DFT results

crystal	space group	system	theory	remark	volume [Å³ per atom]	lab value
AuPd4	R-3m	-	PET-OMat-S (machine-learned potential)	-	15.8	-
MnCo4Ni4	I4/mmm	-	HSE	doubtful	12.2	-
LaAg3Al2	P6/mmm	-	HSE12s	-	20.6	volume = 20.21 Å³/atom (diffraction)
Mg7Pb	P-6m2	-	OFR2	-	22.6	-
NbAg3	P4/nmm	-	r²SCAN	-	17.4	-
Y2S2Te	P-3m1	-	r2SCANh	-	26.5	-
Sr2ZrTiO6	Fm-3m	-	GGA-PBEsol	-	12.9	-
Nb3B4	Immm	uniaxial [100] strain of +2.4%	r²SCAN	-	10.6	unstrained Nb3B4 (Immm): volume = 10.97 Å³/atom (diffraction)
WPt3	P6_3/mmc	-	GGA-PBEsol	-	15.1	-
Hf2ZnAl	P4/mmm	-	MACE-MPA-0 (machine-learned potential)	-	18.4	-
RbKC2	P-1	-	r²SCAN	-	27.6	-
Cu2GeS3	Imm2	+1% biaxial strain in the (001) plane	GGA-PBEsol	-	18.2	-
Ni3AgSn2Sb	Cm	-	HSE	-	17.2	-
Ti2BiSb3	Fmm2	(001)-plane biaxial strain: +1%	GAM	-	22.4	-
HfZr2Pt4Ge4	Immm	-	r2SCAN+rVV10	-	17.0	-
TiNi4Cu	F-43m	P = 10 GPa	CHGNet 0.3.0 (machine-learned potential)	-	11.4	-